Computed values

When Ca2H3Br (P-3m1, No. 164) (uniaxially strained by -0.8% along [0001]) is calculated with PET-OMat-S (machine-learned potential), the volume per atom is 15.2 Å3/atom.
When C4F12O5Sb2 (C2/c, No. 15) (under 2 GPa) is calculated with r2SCAN+D4, the volume per atom is 12.3 Å3/atom. Experiment gives C4F12O5Sb2 (C2/c) at ambient pressure a volume of 14.76 Å³/atom (diffraction).
When ordered Sc0.2In0.4Al0.4N (R3m, No. 160) is calculated with PET-OMat-S (machine-learned potential), the volume per atom is 13.6 Å3/atom.
When LuIn2 (P6/mmm, No. 191) is calculated with r2SCAN meta-GGA, the volume per atom is 24.1 Å3/atom.
We ran r2SCAN meta-GGA on Mn3Pt (Pm-3n, No. 223) (remark: not the ground state) and found that its volume per atom is 15.2 Å3/atom. Measurements on Mn3Pt (Pm-3m) find a volume of 14.08 Å³/atom (diffraction).
When Ca2CuO3 (Immm, No. 71) is calculated with HSE06 hybrid DFT, the volume per atom is 12.5 Å3/atom. Measurements on it find a volume of 12.56 Å³/atom (diffraction).
We ran r2SCAN meta-GGA on MgNi2O3 (Immm, No. 71) (remark: not the ground state) and found that its volume per atom is 9.2 Å3/atom.
When Ba2MnPtN (P4/mmm) (at 4 GPa) is calculated with MACE-MPA-0 (machine-learned potential), the volume per atom is 22.8 Å3/atom.
When CoPtCuAl3 (Pmm2, No. 25) is calculated with GGA-PBEsol, the volume per atom is 15.9 Å3/atom.
When Sr2MgO2I2 (C2/m, No. 12) (biaxially strained by +1% in the (001) plane) is calculated with HSE06 hybrid DFT, the volume per atom is 25.5 Å3/atom.
When Nb2TiO6 (C2/c, No. 15) is calculated with MACE-MPA-0 (machine-learned potential), the volume per atom is 11.4 Å3/atom.
When Sr2AuCuP2 (P-6m2, No. 187) is calculated with MS0, the volume per atom is 22.1 Å3/atom.
We ran GGA-PBEsol on Mg3Nb2O8 (C2/m) (-2% uniaxial strain along [100]) and found that its volume per atom is 11.7 Å3/atom.
When Ni8CuAu3 (P-6m2, No. 187) is calculated with PET-OMat-S (machine-learned potential), the volume per atom is 13.0 Å3/atom.
When NbVPt14 (Imm2, No. 44) is calculated with SevenNet-0 (machine-learned potential), the volume per atom is 15.7 Å3/atom.
When Ba2ZnO3 (P-3m1, No. 164) is calculated with DFT-LDA, the volume per atom is 16.0 Å3/atom. When Ba2ZnO3 (C2/c) is measured, the volume is 17.36 Å³/atom (diffraction).